When K substituting for Ba in Ba3Nb4O12 [Im-3m] (1 in 6) is calculated with BLYP, the density of states within about 0.4 eV of the Fermi energy is 0.160 states/eV per atom.
We ran SevenNet-l3i5 (machine-learned potential) on Cu2EuGe2 [Fmmm, #69] and found that its average volume per atom is 18 Å³/atom.
We ran r2SCAN on a neutral Mg antisite on the In site in In2AuLa3Mg3 [P31m, #157] (27-atom supercell, elemental reference states) and found that its ΔEf is 1.6 eV.
We ran HSE06 on the (10-10) facet of Al3In2RhY3 [P-62m, #189] (18.5 Å slab) and found that its computed bandgap is 0.0 eV.
When the (10-10) facet of Pd2ZrBaSb2 [P-3m1, #164] (11.8 Å slab) is calculated with PBEsol, the surface energy per unit area is 1.1 J/m2.
When the (110) facet of PdTi [P4/mmm, #123] (9.9 Å slab) is calculated with SCAN+rVV10 (remark: doubtful: it includes the strain energy of another functional's geometry), the surface energy per unit area is 2.3 J/m2.
When the (110) facet of Ni5Pt [P4/mmm, #123] (7.3 Å slab) is calculated with HSE06 (remark: doubtful: it includes the strain energy of another functional's geometry), the surface energy per unit area is 1.5 J/m2.
We ran PET-MAD-S 1.6 (machine-learned potential) on HfCu4Zn4 [I4/mmm] (remark: doubtful: it relaxed to a cell whose proportions differ from the given one's by over 8%) and found that its min. optical phonon freq. at Γ (imag. as negative) is 88.05 cm⁻¹.
In experiments on BiSeI (Pnma), the volume is 32.34 Å³/atom (293 K, diffraction). When BiSeI [P21/m] is calculated with HSE06+D3, the average volume per atom is 37 Å³/atom.
We ran optB86b-vdW on an Y atom occupying a Zr lattice site in ordered Zr0.5Ti0.5Te2 [P2/m, #10] (1 of 4 replaced) and found that its density of states within about 0.4 eV of the Fermi energy is 0.400 states/eV per atom.
When a neutral Hf vacancy in CaHf2Ni9 [R-3m] (36-atom cell) is calculated with r2SCAN, the mean radial displacement of the defect's first coordination shell (positive outward) is -0.021 Å and the maximum host-atom displacement Δr_max is 0.328 Å.
We ran optB88-vdW on Ag3SF2 [Immm] and found that its density of states within about 0.2 eV of the Fermi energy is 0.308 states/eV per atom.
We ran optB88-vdW on neutral B at an interstitial site in Sn4AuPd3Ba2 [P-4m2, #115] (30-atom host supercell) and found that its density of states within about 0.4 eV of the Fermi energy is 0.506 states/eV per atom.
We ran optB88-vdW on Ni2Co2Ge3Si5 [Cm, #8] (remark: doubtful: it includes the strain energy of another functional's geometry) and found that its formation energy is -0.2 eV per atom.
When Al6IrCa [P4/mmm, #123] is calculated with SevenNet-0 (machine-learned potential), the average volume per atom is 20 Å³/atom.
When the (11-20) surface of Hf4GaSnN2 [P-6m2] (8.0 Å film) is calculated with HSE06, the density of states within about 0.2 eV of the Fermi energy is 0.281 states/eV per atom.
We ran HSE06+D3(BJ) on a neutral S vacancy (site 1 of 10) in TiSn3NbS10 [P3m1] (45-atom cell, from the pure elements) (remark: doubtful: it includes the strain energy of another functional's geometry) and found that its ΔEf is 2.2 eV.
When a N atom occupying a S lattice site in ZrS [P4/nmm, #129] (1 of 16 replaced) is calculated with r2SCAN (remark: doubtful), the substitution energy is 0.5 eV.
When CrTi2Zr2N5 [I4/mmm, #139] is calculated with rMS-RPBEl (remark: doubtful: it includes the strain energy of another functional's geometry), the formation energy is -1.3 eV per atom.
We ran HSE06 on the (100) surface of La4Pd2Ag5 [P2/m] (14.8 Å film) and found that its work function is 3.5 eV.
When ZnLaAsN [R3m, #160] is calculated with PET-OMat-S (machine-learned potential), the bulk modulus B0 is 66 GPa.
We ran r2SCAN+SOC on the (100) surface of Pt3Pd7 [C2/m] (13.7 Å film) and found that its density of states within about 0.2 eV of the Fermi energy is 1.664 states/eV per atom.
When the (010) facet of ordered InP0.5Sb0.5 [Cm, #8] (8.8 Å slab) is calculated with HSE06, the nearest-neighbor distance averaged over all atoms is 2.606 Å, the slab thickness d between the centres of the outermost atoms is 7.473 Å and the shortest interatomic distance is 2.517 Å.
We ran r2SCAN+D3(BJ)-ATM+SOC on In substituting for Zr in ScZrRh2 [Fm-3m] (1 in 8) (remark: doubtful: the average over energy may be far from the value at the Fermi level itself, and can even change the other way) and found that its density of states within about 0.4 eV of the Fermi energy is 0.677 states/eV per atom.
When InCuTe2 (I-42d) is measured, the band gap is 0.95 eV. When chalcopyrite InCuTe2 is calculated with revPBE0, the computed largest energy gap near the Fermi level is 1.790 eV and the computed highest occupied to lowest unoccupied eigenvalue gap is 1.790 eV.
In experiments on ZnS (cubic, F-43m), the electron affinity is 3.9 eV (298 K). When the (11-20) surface of 15R-ZnS [R3m] (7.6 Å film) is calculated with r2SCAN, the E_vac − E_CBM is 3.3 eV.
When the (11-20) facet of InNi2PdSb [P3m1, #156] (4.2 Å slab) is calculated with HSE12s, the work function is 4.5 eV.
We ran PBEsol on a (110) film of Hf3MoRu2 (about 11 Å thick, with Ir for the outermost Ru) and found that its work function is 4.3 eV.
We ran r2SCAN on the (110) surface of TiNbMnRu [F-43m] (6.5 Å film) (remark: doubtful) and found that its work function is 4.5 eV.
We ran PBEsol on the (100) surface of Ta4N5 [I4/m] (13.6 Å film) and found that its density of states within about 0.2 eV of the Fermi energy is 0.299 states/eV per atom.
We ran r2SCAN on a Zn atom occupying a Pd lattice site (site 1 of 3) in Ni5Pd3Ge4 [Pm, #6] (1 of 6 replaced) and found that its substitution energy is 0.7 eV.
We ran revTPSS on PdTa2Se6 [C2/m, #12] and found that its density of states within about 0.4 eV of the Fermi energy is 0.189 states/eV per atom.